DFT results

r²SCAN+rVV10 predicts that AuLi3O3 (P42/mnm) has an average volume per atom of 10.4 A^3/atom. When it is measured, the volume is 10.60 Å³/atom (diffraction).
r²SCAN gives BaPd2SbAs (I4/mmm) an average volume per atom of 23.1 A^3/atom.
r²SCAN predicts that Ti2SnN (P63/mmc) has an average volume per atom of 14.5 A^3/atom.
r²SCAN gives N4Sc2Zr3 (P-3m1) an average volume per atom of 13.4 A^3/atom.
r²SCANh gives Na3LaO3 (Pm-3m) an average volume per atom of 16.4 A^3/atom.
PBEsol predicts that Sr(SCN)2 (C2/c) has an average volume per atom of 18.6 A^3/atom. As measured, it has a volume of 19.12 Å³/atom (diffraction).
HSE06 gives As2Ga2O7Sr (R32) an average volume per atom of 16.3 A^3/atom.
r²SCAN predicts that FeMo4Ta5 (R-3m) has an average volume per atom of 16.2 A^3/atom.
r²SCAN+rVV10 predicts that SnTe3 (P4/mmm) has an average volume per atom of 31.8 A^3/atom.
r²SCAN gives SnMoO2 (C2/m) an average volume per atom of 14.7 A^3/atom.
r²SCAN gives MgSiAsP (Cc) an average volume per atom of 22.1 A^3/atom.
r²SCAN+U gives MgNiSi2O6 (C2/c) an average volume per atom of 10.0 A^3/atom.
HSE06 predicts that O6TaTeTl (P312) has an average volume per atom of 17.1 A^3/atom.
r²SCAN gives CaNi4P2 (P42/mnm) an average volume per atom of 12.7 A^3/atom.
PBEsol gives Ga3Te (R-3m) an average volume per atom of 21.8 A^3/atom.
r²SCAN+rVV10 gives Al2O7Sb2Sr (R32) an average volume per atom of 15.9 A^3/atom.
r²SCAN+U+rVV10 predicts that La2MgNiO6 (R-3) has an average volume per atom of 11.3 A^3/atom.
r²SCAN+U+rVV10 gives In2O7V2 (Fd-3m) an average volume per atom of 10.8 A^3/atom.
r²SCAN+rVV10 predicts that BeCd3Te4 (P-43m) has an average volume per atom of 31.2 A^3/atom.
r²SCAN predicts that C3CoN3Sr3 (P63/m) has an average volume per atom of 17.6 A^3/atom.
PBEsol gives Sb2Sc3Se (Immm) an average volume per atom of 22.8 A^3/atom.
r²SCAN gives Ce4Ge5Si2 (Cm) an average volume per atom of 23.0 A^3/atom.
optB86b-vdW predicts that As2Hg (P63/mmc) has an average volume per atom of 26.3 A^3/atom.
r²SCAN gives Sc4Mg3Co (P4/mmm) an average volume per atom of 21.5 A^3/atom.